First-principles data

[MACE-MPA-0 (machine-learned potential)] CrSi (F-43m): atomic volume = 20.3 Å³/atom; vs expt.: CrSi (P213): volume = 12.33 Å³/atom (diffraction)
[GGA-PBEsol] MgCaAsI (No. 25), +0.5% equibiaxial strain in (001): atomic volume = 35.9 Å³/atom
[PBE+D3(BJ)] RhRu3 (No. 221): ΔE_f = 0.08 eV per atom
[GGA-PBE] TiHfSr2O6 (No. 123), uniaxially strained by +1.5% along [100]: electron effective mass = 0.62 m₀
[GFN1-xTB (tight binding)] AlGa3As3Sb (No. 156): lowest Γ-point phonon frequency excluding acoustic modes (imaginary reported as negative) = 18.77 cm^-1
[HSE03] bismuth antimonide (No. 123), starting from the P4/mmm structure: computed electronic band gap = 0.00 eV
[LDA] SnMoS2Te2 (No. 187) (remark: doubtful: it includes the strain energy of another functional's geometry): ΔE_f = -0.27 eV per atom
[LDA] AlGaInN3 (No. 9) (remark: doubtful: it includes the strain energy of another functional's geometry): ΔE_f = -0.85 eV per atom
[GGA-PBE] quartz-type germanium dioxide: mass per unit volume = 4.031 g/cm3, average nearest-neighbor distance ⟨d_NN⟩ = 1.766 Å, lattice parameter a = 5.088 Å, lattice parameter c = 5.766 Å, mean Ge-site bond distance (CN = 4) = 1.768 Å; vs expt.: density = 4.23 g/cm³ (trigonal, C8 type), a = 4.972, c = 5.648 Å (quartz type)
[GGA-PBEsol] Bi2PbTe4, 2D sheet: conduction band minimum below the vacuum level = 4.42 eV
[GGA-PBEsol] CoPtFe6 (No. 123), -1.5% equibiaxial strain in (110): lattice parameter a = 4.054 Å, lattice parameter c = 5.672 Å, mass per unit volume = 10.50 g/cm3, average nearest-neighbor distance ⟨d_NN⟩ = 2.453 Å, minimum first-shell distance around Co = 2.431 Å, longest Co bond length in the first coordination shell = 2.431 Å
[LDA] Sn2AsI (R-3m), at 3 GPa: atomic volume = 27.1 Å³/atom
[GGA-PBEsol] anti-Ruddlesden-Popper Ca4Sb2O (No. 139): stiffness matrix element C33 = 95.06 GPa, stiffness matrix element C44 = 28.59 GPa, Hill-averaged Poisson ratio = 0.230, longitudinal sound velocity v_l (polycrystalline) = 5.005 km/s, transverse elastic wave velocity in the polycrystal = 2.965 km/s, θ_D from elastic constants = 335.2 K
[GGA-PBE] Cu2La2PbO6 (No. 139): electronic DOS in a window of about ±0.4 eV centered on the Fermi energy = 0.204 states/eV per atom
[vdW-DF-C09] TiZrBr3Cl3 (No. 157), (0001)-plane biaxial strain: +1%, cell clamped out of plane: computed electronic band gap = 0.00 eV
[GGA-PBEsol] AlInO3 (No. 155), +2% equibiaxial strain in (10-10): atomic volume = 10.8 Å³/atom
[GGA-PBE] MgS (P3m1), +1% biaxial strain in the (0001) plane: computed E_g (direct) = 3.239 eV
[PET-OMAD-S+D3(BJ) (machine-learned potential)] Y2GaInN4 (No. 111): atomic volume = 15.2 Å³/atom
[LDA] Ga10Mn2HfSr (No. 47), -1.2% equibiaxial strain in (001): longest Mn bond length in the first coordination shell = 2.465 Å, strain along the (001) plane normal = 0.669 %
[HSEsol] GaYN2 (No. 156): computed E_g (direct) = 2.296 eV
[SevenNet-l3i5 (machine-learned potential)] Hg2SrAs2 (No. 164): atomic volume = 27.1 Å³/atom
[HSE] Al4GaP5 (No. 160): computed E_g (direct) = 3.082 eV
[HSE] Ag6MnO4 (P63mc): maximum spin magnetic moment on a single atom = 1.859 Bohr magnetons
[MACE-MPA-0 (machine-learned potential)] GaIn2ScO6 (No. 146), +1.5% equibiaxial strain in (0001): atomic volume = 12.3 Å³/atom
[GGA-PBEsol] CdSnPSb (R3m): lattice parameter a = 4.375 Å, lattice parameter c = 21.66 Å, mass per unit volume = 5.327 g/cm3, average nearest-neighbor distance ⟨d_NN⟩ = 2.622 Å, minimum first-shell distance around P = 2.547 Å, longest P bond length in the first coordination shell = 2.674 Å
[optB86b-vdW] Cu2TiZr (No. 38), -0.8% equibiaxial strain in (100): electronic DOS in a window of about ±0.2 eV centered on the Fermi energy = 1.206 states/eV per atom, average Fermi velocity = 1.832 10⁵ m/s
[revPBE+D3(BJ)] sphalerite zinc telluride: compression modulus = 52 GPa; vs expt.: bulk modulus = 51 GPa (zincblende)
[r²SCAN] In2NAs (No. 160), -3% equibiaxial strain in (0001): atomic volume = 20.6 Å³/atom
[GGA-PBEsol] Ga5AlP6 (Cm): atomic volume = 20.1 Å³/atom
[GGA-PBEsol] Sn2TeO5 (No. 15): atomic volume = 14.2 Å³/atom
[GGA-PBE] Co3Pt3Ni2 (R3m): electronic DOS in a window of about ±0.2 eV centered on the Fermi energy = 1.207 states/eV per atom, spin polarization near the Fermi level = -66.03 %, maximum spin magnetic moment on a single atom = 1.983 Bohr magnetons
[r²SCAN] YIn4N5 (I4/m): electron effective mass = 0.13 m₀